DFT results

* tetragonal AlGaP2 (I-42d), temperature: 300: HSE BTE-calculated κ_latt in the direction of easiest heat flow at 300 K (DFT-HSE06) 46.92 W/(m K), mean lattice contribution to the thermal conductivity at 300 K with all elements monoisotopic (Boltzmann equation, HSE06) 46.91 W/(m K), fractional four-phonon scattering rate Γ_4/Γ_tot of heat-carrying phonons at 300 K from the HSE06 Boltzmann transport equation (BTE) 5.9 %, MFP below which phonons contribute 50% of κ_lat at 300 K (HSE06, BTE) 889.3 nm, aa component of the lattice thermal conductivity tensor at 300 K (phonon Boltzmann equation, DFT-HSE06) 45.59 W/(m K), κ_L along b at 300 K (BTE, HSE06) 45.59 W/(m K)
* Bi2O4F (C2/c): r2SCAN+rVV10 lowest principal plasma energy 1.81 eV, intermediate principal plasma energy normalized to the largest 0.66, integrated solar absorptance A_sol of an optically flat surface 72 %, daylight transmittance at a film thickness of 200 nm 9 %, −ε′/ε″ (555 nm) 0.00, R at 555 nm 17 %
* orthorhombic tin(IV) oxide (SnO2) (Pbca): r²SCAN bulk modulus 182 GPa; vs expt.: SnO2 (P42/mnm): bulk modulus = 205 GPa
* trigonal Ca2MgC3O9 (P-3c1): r²SCAN formation enthalpy -2.36 eV atom⁻¹
* tetragonal AlZnKAs2 (I-4m2), temperature: 300: Boltzmann equation in PET-MAD, on a structure that the potential relaxed and DFT didn't wave-like tunneling fraction of κ_L at 300 K from the Boltzmann transport equation with a machine learning potential 2.50 %, four-phonon scattering fraction for heat-carrying phonons at 300 K (BTE, MLIP) 17.6 %, MLIP-BTE mean free path Λ_50 at 50% thermal conductivity accumulation at 300 K 21.9 nm, MLIP lattice thermal conductivity in the a direction at 300 K from the phonon BTE 4.38 W/(m K), bb component of the lattice thermal conductivity tensor at 300 K (BTE with MLIP force constants) 4.38 W/(m K), lattice thermal conductivity along the c axis at 300 K (BTE, MLIP) 1.08 W/(m K)
* cubic Pd3Ba3NaSi20 (Pm-3n): r²SCAN net spin moment 0.00 μB/atom
* cubic Cu6PtLi (Fm-3m): r²SCAN formation enthalpy -0.12 eV atom⁻¹
* MgCdS2 (P3m1), temperature: 300: Boltzmann equation in r2SCAN+rVV10 average κ_L at 300 K (BTE, r2SCAN) 7.63 W/(m K), smallest principal value of the lattice thermal conductivity tensor at 300 K from r²SCAN with van der Waals interactions 3.08 W/(m K), lattice thermal conductivity anisotropy κ_max/κ_min at 300 K (dispersion-corrected r2SCAN) 3.2, off-diagonal share of the lattice thermal conductivity at 300 K from r2SCAN Boltzmann transport 2.18 %
* (112) tetragonal AuLa5Te4 surface (I4/mmm): r²SCAN surface formation energy 0.59 J/m^2
* TlInSeS (R3m): r²SCAN bulk modulus 49 GPa
* trigonal Ca5Ge4Te9 (P-3m1): r2SCANh ε_∞ 10.59, lowest zone-center optical phonon frequency 24 1/cm, maximum zone-center phonon frequency with LO-TO splitting 231 1/cm
* tetragonal Hf2SiAsTe2 (P-4m2): phonons alone in r2SCAN, at 300 K r2SCAN electron mean free path at 300 K 16.3 nm
* triclinic Ti3Cr2GeO11 (P-1): r2SCAN+U cell volume per atom 10.1 Å³ per atom
* columbite nickel(II) niobate: r2SCAN+U cell volume per atom 11.2 Å³ per atom; vs expt.: volume = 11.09 Å³/atom (diffraction)
* CuPdO2 (Pmmm): r2SCAN+U bulk modulus 172 GPa
* monoclinic Ti4N3 (P2/c): r2SCAN with the coupling to phonons r2SCAN Sommerfeld coefficient 10.11 mJ/(mol K²)
* tetragonal GaZnMg2 (I4/mcm): r²SCAN net spin moment 0.00 μB/atom
* Pd4Cu5 (I4/mmm): r²SCAN bulk modulus 172 GPa
* monoclinic Gd3AsO3 (C2/m): r²SCAN bulk modulus 105 GPa
* trigonal ZrGe2O6 (P-31m), temperature: 300: Boltzmann equation in r2SCAN r²SCAN-calculated mean κ_ph at 300 K 17.1 W/(m K), κ_lat along the lowest-conductivity axis (T = 300 K, BTE, r²SCAN) 15.90 W/(m K), max/min LTC anisotropy at 300 K (DFT-r2SCAN + BTE) 1.12, mean relative phonon linewidth at 300 K (BTE, r2SCAN) 1.20 %, off-diagonal share of the lattice thermal conductivity at 300 K from r2SCAN Boltzmann transport 3.00 %
* monoclinic ZnCdSb2 (P2_1/c): r²SCAN lattice thermal conductivity along the c axis at 300 K (BTE, r2SCAN) 1.20 W/(m K)
* (01-12) rhombohedral In6Cu3TlSiTe13 surface (R3): r2SCAN+rVV10 (remark: may be polar) surface formation energy 0.44 J/m^2
* hexagonal Cd2La (P6/mmm): r²SCAN bulk modulus 48 GPa
* tetragonal lead(II) titanate: r2SCAN+rVV10 formation enthalpy -2.60 eV atom⁻¹; vs expt.: formation enthalpy = -1191 kJ/mol (single crystal, 298 K, Knudsen effusion mass spectrometry with DSC heat capacities)